Al3AsSb2 (P3m1, no. 156), at a pressure of 0.5 GPa | PBEsol | volume 26.9 Å³/atom
GaBNP (P3m1, no. 156), (0001)-plane biaxial strain: -2.4% | PET-OMat-S (machine-learned potential) | volume 11.5 Å³/atom
Te (Fmmm, no. 69) | optB86b-vdW | volume 31.0 Å³/atom; vs expt.: Te (P3121): volume 33.99 Å³/atom (diffraction)
TiV2Ru (F-43m, no. 216) | vdW-DF-C09 | volume 13.6 Å³/atom
Ba2Ca4Sr3Mg3 (C2/m, no. 12) | PET-MAD-S 1.6 (machine-learned potential) | volume 44.1 Å³/atom
Ca4AgZn (P4/mmm, no. 123) | PBEsol | volume 29.2 Å³/atom
Zn4SiGeO8 (F-43m) | PBEsol | volume 10.0 Å³/atom
Cu3Au-type NbIr3, (001)-plane biaxial strain: +1.5% | PBEsol | volume 14.9 Å³/atom; vs expt.: unstrained NbIr3 (Pm-3m): volume 14.75 Å³/atom (diffraction)